Simulation summary

Crystal	Space group	Case	expt.	Method	Remark	Result
tetragonal Al<sub>3</sub>GaP<sub>2</sub>Sb<sub>2</sub>	P-4m2	+1% [001] uniaxial strain	-	PBEsol	doubtful	low-frequency dielectric constant 13.4
Rh2AuAl	P4/mmm	-	-	WC	-	atomic volume 14.6 A^3/atom
cubic InAgIrZr	F-43m	same cell size and shape as ZrIrCuIn	-	PBEsol	without LO-TO splitting	highest Γ-point phonon frequency 203 cm^-1
tetragonal ordered Mg<sub>0.5</sub>Hg<sub>0.5</sub>Se	I-42d	+1% [001] uniaxial strain	-	PBEsol	-	atomic volume 27.5 A^3/atom
hexagonal SnAgTi	P6<sub>3</sub>/mmc	-	-	r2SCAN	-	room-temperature resistivity 72.2 μΩ cm
orthorhombic VNbO<sub>5</sub>	Pmn2<sub>1</sub>	-	-	LDA	-	calculated band gap 1.67 eV
tetragonal ordered W<sub>0.5</sub>Mo<sub>0.5</sub>Pt	I4/mmm	-	-	r2SCAN+SOC	doubtful: it includes the strain energy of another functional's geometry	energy relative to the Pmm2 phase 68.06 meV atom⁻¹
tetragonal Hg<sub>4</sub>MgSTe<sub>4</sub>	I-4m2	under biaxial strain of -1.5% in the (001) plane	-	r2SCAN	without LO-TO splitting	highest Γ-point phonon frequency 277 cm^-1
cubic AlPdTiLi	F-43m	-	-	mTASK	-	calculated E<sub>g</sub>^dir 1.522 eV
rock-salt AlN	-	under biaxial strain of -3% in the (110) plane	-	PET-OMAD-S+D3(BJ) (machine-learned potential)	-	energy relative to the unstrained structure 33.42 meV atom⁻¹; average in-plane stress (tensile positive) -23.04 GPa
rhombohedral LaRbSeTe	R3m	-	-	LDA	-	average electron effective mass 0.54 m_0
tetragonal SiBr<sub>4</sub>	I-42m	4 GPa	SiBr4 (P21/c) at ambient pressure: volume 33.91 Å³/atom (147 K, diffraction)	rVV10	-	atomic volume 26.6 A^3/atom
Ag8SF6	R-3	+0.5% biaxial strain in the (10-10) plane	-	r2SCAN	-	atomic volume 15.9 A^3/atom
tetragonal InO	I4/mmm	-	-	PBEsol	-	lowest Γ-point phonon frequency excluding acoustic modes (imaginary reported as negative) 130.9 cm^-1
orthorhombic AlGa<sub>3</sub>PAs<sub>3</sub>	Pmm2	under biaxial strain of +1% in the (001) plane	-	r2SCAN+D4	-	atomic volume 22.1 A^3/atom
rhombohedral PbGe<sub>9</sub>	R3m	-	-	LAK	doubtful: it includes the strain energy of another functional's geometry	ΔH<sub>f</sub> 0.11 eV atom⁻¹
rhombohedral ordered Ga<sub>0.625</sub>Al<sub>0.375</sub>As	R3m	-	-	r2SCAN	without LO-TO splitting	highest Γ-point phonon frequency 386 cm^-1
rhombohedral Cu<sub>3</sub>Pt<sub>2</sub>	R-3m	-	-	MEAM (force field)	-	G<sub>Hill</sub> 52.87 GPa; Young's modulus E in the Hill approximation 145.0 GPa; stiffness matrix element C11 314.2 GPa; stiffness matrix element C12 170.2 GPa; stiffness matrix element C13 137.5 GPa; stiffness matrix element C33 214.4 GPa
monoclinic ZnCdCaTe<sub>2</sub>Se	C2	-	-	r2SCAN	-	ΔH<sub>f</sub> -0.95 eV atom⁻¹
monoclinic Pt<sub>2</sub>Co<sub>3</sub>Al	P2/m	same cell size and shape as FeCo<sub>3</sub>Pt<sub>2</sub>	-	PBEsol+DMFT	-	calculated band gap 0.00 eV
rhombohedral LaOH	R-3m	-	-	r2SCAN	-	ΔH<sub>f</sub> -2.41 eV atom⁻¹
monoclinic WCa<sub>3</sub>O<sub>6</sub>	C2/m	-	-	PET-MAD-S 1.6+D3(BJ) (machine-learned potential)	-	lowest Γ-point phonon frequency excluding acoustic modes (imaginary reported as negative) 30.63 cm^-1
tetragonal Mo<sub>3</sub>Nb	P4<sub>2</sub>/mmc	-	-	PBEsol	-	atomic volume 16.1 A^3/atom
HgHfBr6	R-3	-	-	PBEsol	-	calculated E<sub>g</sub>^dir 1.539 eV
fluorite-type PtAl2	Fm-3m	+2.4% uniaxial strain along [111], other dimensions held	-	TPSS	-	near-Fermi-level density of states (DOS, window half-width ≈ 0.2 eV) 0.398 states/eV per atom; mean Fermi speed 9.899 10⁵ m/s; energy relative to the unstrained structure 6.066 meV atom⁻¹; σ (uniaxial, tension positive) 4.531 GPa
monoclinic AlZnNi<sub>3</sub>La	P2/m	-	-	BLYP	-	near-Fermi-level density of states (DOS, window half-width ≈ 0.2 eV) 0.762 states/eV per atom
cubic ordered Hf<sub>0.5</sub>Ti<sub>0.5</sub>Mn<sub>2</sub>	F-43m	-	-	LDA	-	near-Fermi-level density of states (DOS, window half-width ≈ 0.2 eV) 1.672 states/eV per atom; maximum local spin moment 0.000 μ_B
Sr2Cu	Pnnm	-	-	MACE-MPA-0 (machine-learned potential)	-	incompressibility 19 GPa
hexagonal Sc<sub>2</sub>MgB<sub>6</sub>	P6/mmm	-	-	r2SCAN	-	room-temperature resistivity 13.8 μΩ cm
monoclinic VNb<sub>3</sub>O<sub>10</sub>	Pm	-	-	r2SCAN0	-	calculated E<sub>g</sub>^dir 4.175 eV
tetragonal Cu<sub>3</sub>AgRh<sub>2</sub>	P4/mmm	same cell size and shape as Rh<sub>2</sub>AgZn<sub>3</sub>	-	HSE06	-	near-Fermi-level density of states (DOS, window half-width ≈ 0.2 eV) 0.321 states/eV per atom; electron spin polarization in an energy window around E<sub>F</sub> -47.56 %; maximum local spin moment 0.941 μ_B
Ca2RhAl3	R-3m	-	-	r2SCAN	-	calculated density 3.731 g/cc; ⟨d<sub>NN</sub>⟩ 2.892 Å; lattice parameter a 5.509 Å; cell parameter along the c axis 13.41 Å; average Rh-site bond length (6 nearest neighbors) 2.743 Å